Computed values

Ba1 La1 Pt1 (P4/nmm, no. 129), fixed BaCaPt cell by SOGGA (remark: doubtful) => near-Fermi-level density of states (DOS, window half-width ≈ 0.2 eV) 1.070 states/eV per atom
Ga4 La2 Lu1 Sc1 (P4/mmm, no. 123) by PET-OMAD-S (machine-learned potential) => ΔEf -0.60 eV atom⁻¹
N2 S1 Ti2 (Cmc2_1, no. 36), uniaxial strain ε = -1% along [001] by r²SCAN (remark: without LO-TO splitting) => ω_max(Γ) 788 1/cm
C2H16B9N (P2_1, no. 4) by rVV10 => theoretical direct gap Eg,dir 3.541 eV
RhCo2Ni8 (C2/m), -0.8% biaxial strain in the (010) plane by GGA-PBEsol => V/N 10.6 Å³ per atom
Au1 Pd4 Tb1 (F-43m, no. 216) by SevenNet-0 (machine-learned potential) => isotropic shear modulus μ (Hill approximation) 29.50 GPa, E_VRH 82.35 GPa, C11 160.6 GPa, C12 117.1 GPa, C44 36.19 GPa, Poisson's ratio νH in the Hill approximation 0.396
Na2Ba2UO2S4 (P-1), +1.5% biaxial strain in the (001) plane by PET-OMat-S (machine-learned potential) => V/N 24.4 Å³ per atom [measured: unstrained Na2Ba2UO2S4 (P-1): volume = 22.92 Å³/atom (100 K, diffraction)]
CrRh5 (P4/mmm) by PET-OMat-S (machine-learned potential) => ΔEf -0.04 eV atom⁻¹